First-principles data

Compound  Space group  Case  Theory  Remark  Result  measured
AlBAs2  P-4m2  -  PBEsol  doubtful  mean electronic dielectric constant ε_∞ 11.66; mean long-wavelength refractive index 3.414  -
Al4TeSe2S  P3m1  +0.75% biaxial strain in the (0001) plane  PBE+D3(BJ)  -  lattice parameter along the a axis 3.799 Å; c 16.23 Å; density ρ 3.482 g/cm³; mean distance to the closest neighbouring atom 2.479 Å; shortest bond length from Te to its first coordination sphere 2.610 Å; d_max from Te to its first coordination shell 2.610 Å  -
zinc-blende Si0.5Ge0.5  -  +1% [111] uniaxial strain  PET-OMAD-S (machine-learned potential)  -  lowest zone-centre optic mode frequency (negative when imaginary) 397.2 cm^-1  -
ordered Hf0.5Zr0.5SeTe  -  2D slab, +1.5% in-plane biaxial strain  PBE  -  workfunction 4.76 eV  -
ordered Mg1.5Cd1.5Sb2  No. 111  at 6 gigapascals  HSE06  -  calculated band gap E_g 0.00 eV  -
MoMn  No. 65  +0.5% [100] uniaxial strain  LDA  -  density of states within about 0.2 eV of the Fermi energy 1.075 states/eV per atom; average Fermi velocity 4.069 10⁵ m/s; spin polarisation near the Fermi level 39.85 %; max. atomic spin moment m_s 1.379 Bohr magnetons  -
HfNb3  No. 123  -  AM05  without LO-TO splitting  top zone-centre optical mode 205 cm^-1  -
Li2SrTa2O7  No. 139  -1.5% [001] uniaxial strain  PBE  -  volume 12.1 Å³/atom  unstrained Li2SrTa2O7 (I4/mmm): volume = 11.83 Å³/atom (diffraction)
CoSi  No. 221  constrained to the RuSi lattice  PBE  without LO-TO splitting  top zone-centre optical mode 148 cm^-1  unstrained CoSi (P213): highest zone-centre phonon = 420 cm⁻¹ (single crystal, infrared reflectivity)
Sn2GeTe3  No. 164  +1% [0001] uniaxial strain  PET-MAD-S 1.6 (machine-learned potential)  -  volume 30.6 Å³/atom  -
YGa2N3  P-3m1  -  PET-MAD-S 1.6+D3(BJ) (machine-learned potential)  -  c44 97.79 GPa; VRH Poisson's ratio 0.296; longitudinal sound velocity v_l (polycrystalline) 7.159 km/s; isotropic aggregate V_S 3.852 km/s; Debye temperature derived from elastic moduli 576.9 K  -
SnSrTi2O6  No. 225  -  PBEsol  -  formation enthalpy -2.80 eV per atom  -
Hf4N3  No. 139  +0.75% [001] uniaxial strain  PBEsol  -  lattice parameter along the a axis 4.479 Å; c 9.099 Å; density ρ 13.75 g/cm³; mean distance to the closest neighbouring atom 2.210 Å; shortest bond length from Hf to its first coordination sphere 2.170 Å; d_max from Hf to its first coordination shell 2.275 Å  -
ordered Zr0.25Hf0.75Si  No. 47  -  PBEsol  -  volume 17.1 Å³/atom  -
t-Te  -  -  PBE  without LO-TO splitting  top zone-centre optical mode 130 cm^-1  highest zone-centre phonon = 142 cm⁻¹ (Raman)
ordered GaSe0.875S0.125  No. 156  (0001) plane strained biaxially by -3.6%, remaining dimensions unchanged  PBE+D3(BJ)  -  CBM effective mass 0.50 m_e  -